Simulation summary

crystal & symmetry & system & theory & remark & result & measured \\
\hline
2H-molybdenum ditelluride & - & sheared by +3% between the [1-100] and [0001] axes & r²SCAN+rVV10 & - & calculated E_g (direct) 1.084 eV & unstrained MoTe2 (P63/mmc): smallest direct gap 1.06 eV (spectroscopic ellipsometry) \\
Al3 In2 P3 Sb2 & R3m, No. 160 & - & DFT-LDA & doubtful: it includes the strain energy of another functional's geometry & ΔH_f -0.2 eV/atom & - \\
TiZrSnS2Se4 & Cm & - & rVV10 & - & calculated energy band gap 0.0 eV & - \\
YSc2InN4 & P-42m & - & DFT (PBEsol) & - & directionally averaged hole effective mass (harmonic mean) 2.615 m0; arithmetic mean of the Voigt and Reuss shear moduli 38.27 GPa; E_VRH 104.9 GPa; maximum phonon frequency at Γ (simulation cell) 601.4 cm^-1; mixing energy relative to YSc3N4 and YIn3N4 in the P-43m structure -0.049 meV per atom; Voigt-Reuss-Hill Poisson ratio ν_VRH 0.371 & - \\
Cd2 Mg1 O7 Zn4 & Cm, No. 8 & (001)-plane biaxial strain: -0.5% & HSE06 hybrid DFT & without LO-TO splitting & ω_max(Γ) 563 cm^-1 & - \\
2H-silicon carbide & P6_3mc, No. 186 & - & r²SCAN+D4 & without LO-TO splitting & ω_max(Γ) 852 cm^-1 & SiC (3-layer polytype, F-43m): highest zone-centre phonon 795 cm⁻¹ (Raman) \\
Ag2 Ga1 In1 Te4 & I-4, No. 82 & - & GW (G₀W₀@HSE06) & - & calculated energy band gap 1.3 eV & AgGa0.5In0.5Te2 (alloy, I-42d): band gap 1.14 eV (film, optical absorption) \\
Hf1 In3 Zr2 & P4/mmm, No. 123 & - & DFT (PBEsol) & - & (ρλ)_ab 9.757 10⁻¹⁶ Ω m²; ρ_0 × λ (∥ c) 19.19 10⁻¹⁶ Ω m²; Voigt-Reuss-Hill Poisson ratio ν_VRH 0.274; v_L (polycrystal) 4.417 km s⁻¹; speed of sound (shear waves, polycrystal) 2.465 km s⁻¹; Debye temperature from elastic wave velocities 295.7 K & - \\
F6 Nb1 Ti1 & Fm-3m, No. 225 & - & PBEsol+DMFT & - & largest screened d-shell local moment in the paramagnetic phase 1.884 μ_B; maximum instantaneous local moment of a d shell 2.039 μ_B & - \\
BaZnBO3F & P-6 & +2% biaxial strain in the (11-20) plane & r2SCAN meta-GGA & - & low-frequency dielectric constant 11 & - \\
Ca1 Ge2 Ru2 Sr1 & P4mm, No. 99 & - & HSE06 hybrid DFT & doubtful: it includes the strain energy of another functional's geometry & ΔH_f -0.6 eV/atom & - \\
beta-diniobium nitride & P-31m, No. 162 & - & BLYP & - & DOS within ~0.2 eV of E_F 0.408 states/eV per atom & - \\
Ag1 Cl4 Li3 & I-42m, No. 121 & - & DFT-LDA & doubtful: it includes the strain energy of another functional's geometry & ΔH_f -1.6 eV/atom & - \\
Ba2 F5 & Ibam, No. 72 & - & DFT (PBEsol) & - & B_0 62 GPa & - \\
keutschite (AgCu2AsS4) & - & - & PET-OMAD-S (machine-learned potential) & without LO-TO splitting & ω_max(Γ) 330 cm^-1 & - \\
Be4 O7 S1 & F-43m, No. 216 & - & B1WC & - & calculated E_g (direct) 2.377 eV & - \\